Calculated properties

rock salt KCl in #225, (110) slab, 11.0 Å film by HSE06@PBE → calculated band gap 5.59 eV [observed: bulk KCl (Fm-3m): band gap = 8.4 eV (direct)]
AuCu4Al5 in Cm, (010) surface, 4.1 Å film by BLYP → calculated band gap 0.00 eV
orthorhombic WTaO$_{4}$ in #65, (010) slab, 7.1 Å film by DFT-LDA → calculated band gap 0.00 eV
ZrHf3O8 in Cmmm, (100) surface, 10.3 Å film by HSE06@PBE → calculated band gap 4.59 eV
zinc-blende CdTe in F-43m by PBE0@PBE → calculated band gap 1.99 eV [observed: band gap = 1.44 eV (298 K)]
vacancy-ordered double perovskite SnCs$_{2}$Cl$_{6}$ in #225, (111) slab, 17.9 Å film by HSE06@PBE → calculated band gap 4.14 eV [observed: bulk SnCs2Cl6 (Fm-3m): optical gap = 4.89 eV (powder, diffuse reflectance)]
Bi2Sb4Se6Te3, sheet by r²SCAN → calculated band gap 0.95 eV
hexagonal K$_{3}$P in #194, (0001) slab, 15.2 Å film by PBE0@PBE → calculated band gap 1.39 eV
tetragonal WTiTe$_{8}$ in #89 by WC → calculated band gap 0.00 eV
cubic Mo in #229, (111) slab, 9.9 Å film by GGA-PBEsol → calculated band gap 0.00 eV [observed: bulk Mo (Im-3m): band gap = 0 eV (a metal, no gap)]
TiS in P63/mmc, (10-10) surface, 11.1 Å film by GGA-PBE → calculated band gap 0.00 eV
tetragonal ordered Zr$_{0.5}$Ti$_{0.5}$O$_{2}$ in #88 by GGA-PBE → calculated band gap 3.22 eV [observed: Zr0.5Ti0.5O2 (alloy, Pbcn): band gap = 3.65 eV (diffuse reflectance at room temperature)]
Ni2MnIn in Fm-3m, (110) surface, 8.4 Å film by GGA-PBE → calculated band gap 0.00 eV
orthorhombic SnGe$_{2}$C$_{3}$ in #44 by HSE06@PBE → calculated band gap 2.10 eV
orthorhombic Sn$_{2}$Nb in #70, (010) slab, 9.8 Å film by GGA-PBE → calculated band gap 0.00 eV [observed: bulk Sn2Nb (Fddd): band gap = 0 eV (a metal, no gap)]
monoclinic SnPb$_{3}$I$_{8}$ in #10, sheet, 2 layers by PBE+D3(BJ) → calculated band gap 2.16 eV